Simulation summary

Crystal & Symmetry & System & measured & Functional & Remark & Result \\
\hline
CdCl2 & R-3m & sheet, 4 layers & bulk CdCl2 (R-3m): band gap 6.4 eV (single crystal, near-normal-incidence reflectance) & HSE06@PBE & - & calculated smallest direct gap 4.935 eV \\
CeCu2GeSi & I4mm, no. 107 & - & - & r²SCAN & - & net magnetic moment 0.17 μB/atom \\
CHf$_{5}$N$_{5}$Zr & No. 1 & - & - & r²SCAN & - & density of states within about 0.4 eV of the Fermi level 0.286 states/eV per atom \\
ordered MgZnSi$_{0.5}$Ge$_{0.5}$O$_{4}$ & No. 44 & - & - & SevenNet-l3i5 (machine-learned potential) & - & formation energy -2.12 eV/atom \\
NbS$_{7}$SeW$_{3}$ & No. 156 & Sb dopant on a S site (site 5 of 7), 14.3% Sb & - & LDA (VWN) & - & density of states within about 0.4 eV of the Fermi level 0.351 states/eV per atom \\
HfMoSe3Te & P3m1 & Mo-site vanadium, 1 out of 4 & - & rev-vdW-DF2 & - & density of states within about 0.4 eV of the Fermi level 0.550 states/eV per atom \\
Cd$_{3}$SSe$_{2}$ & No. 8 & neutral Cd-site vacancy (site 1 of 6), 36-atom cell, from the pure elements & - & r²SCAN & - & formation energy 3.99 eV \\
CuPt-ordered In$_{0.5}$Ga$_{0.5}$P & - & (11$\bar{2}$0)-oriented surface, 4.1 Å film & - & PBE0@PBE & - & ionization energy 6.31 eV \\
W3Mn & R-3m & - & - & MACE-MPA-0 (machine-learned potential) & without LO-TO splitting & highest zone-center phonon frequency 213 cm-1 \\
MoN$_{2}$Ta & No. 164 & neutral C at an interstitial site, 36-atom cell, from the pure elements & - & PBE & doubtful: it includes the strain energy of another functional's geometry & formation energy 6.52 eV \\
Co$_{9}$MoTa$_{2}$ & No. 166 & (0001)-oriented surface, 6.1 Å film & - & EAM (force field) & - & surface energy 2.22 J/m2 \\
InN & No. 216 & - & - & SevenNet-l3i5 (machine-learned potential) & - & highest zone-centre vibration of the computed cell 554.5 cm⁻¹ \\
2H-Se$_{2}$W & - & neutral W-site vacancy, under +0.8% of biaxial strain in the (0001) plane, 24-atom cell & - & PBE & doubtful: the moment doesn't fit the electron count, so bands are partly filled on this k-mesh & calculated gap between filled and empty levels 0.000 eV \\
CrOCl & Pmmn & sheet, 1 layer & - & LDA+U & - & largest spin moment on one atom 2.913 μB \\
ordered HfGe$_{0.5}$Si$_{1.5}$N$_{4}$ & No. 8 & - & - & PET-MAD-S 1.6 (machine-learned potential) & - & volume 10.4 Å³/atom \\
Mg4S3Te & P3m1 & Sb substituting for Te, 1 in 4 & - & LAK & doubtful: the moment doesn't fit the electron count, so bands are partly filled on this k-mesh & calculated widest gap near the Fermi level 0.979 eV; calculated gap between filled and empty levels 0.000 eV \\
Ba2HfO4 & I4/mmm & neutral O vacancy (next to 1 Hf), 35-atom cell & - & PBEsol & - & mean outward shift of the defect site's first shell of neighbours 0.097 Å; largest shift of a host atom 0.097 Å \\
CdZnTe2 & P3m1 & (11-20) surface, 4.4 Å film & - & LDA & - & calculated smallest direct gap 2.333 eV \\
HfO$_{4}$Si & No. 14 & (0 0 1)-oriented surface, 10.0 Å film & - & PBE & - & calculated smallest direct gap 3.310 eV \\
Ge$_{2}$NbO$_{8}$Y & No. 82 & In dopant on a Ge site (site 1 of 2), 1 in 4 & - & PBE & doubtful & net spin moment of the cell 0.000 μB; largest spin moment on one atom 0.000 μB \\
HfZr3O8 & P-42m & - & - & PBE & - & lattice constant a 5.111 Å; lattice constant c 5.267 Å \\
zinc blende Si$_{0.5}$Ge$_{0.5}$ & - & - & - & PET-MAD-S 1.6 (machine-learned potential) & - & bulk modulus 78 GPa \\
Ge$_{2}$N$_{4}$Si & No. 6 & Al dopant on a Ge site (site 3 of 4), 1 in 12 & - & r²SCAN & doubtful: it includes the strain energy of another functional's geometry & substitution energy -1.30 eV \\
ordered Ta$_{0.5}$Nb$_{0.5}$Co$_{2}$ & No. 216 & neutral Ta-site vacancy, 24-atom cell & - & PBEsol & - & density of states within about 0.4 eV of the Fermi level 1.399 states/eV per atom \\
SeZn & - & slab model of the (110) surface, about 8 Å thick, with Te for the outermost Se & - & revPBE & - & ionization energy 4.94 eV \\
CaSnSr & No. 62 & - & - & PBE & - & calculated smallest direct gap 0.251 eV \\
BMgNaO$_{3}$ & No. 15 & Si dopant on a B site, 1 in 6 & - & PBE & doubtful & substitution energy 1.95 eV \\
baddeleyite O$_{2}$Ti & - & - & volume 8.68 Å³/atom (diffraction) & r²SCAN & - & volume 9.7 Å³/atom \\
ordered Si$_{1.5}$Ge$_{0.5}$C & No. 5 & (1 0 0)-oriented surface, 10.2 Å film & - & PBE & - & electron affinity 4.60 eV \\
α-ThSi2-type Si$_{2}$Sr & - & - & - & r²SCAN & - & density of states within about 0.2 eV of the Fermi level 0.270 states/eV per atom \\
HfO$_{2}$ & - & slab model of the (001) surface, about 10 Å thick & - & HSE06@PBE & - & electron affinity 3.04 eV \\
Gd$_{2}$LuO$_{6}$Sc & No. 14 & - & - & r²SCAN & - & net magnetic moment 1.40 μB/atom \\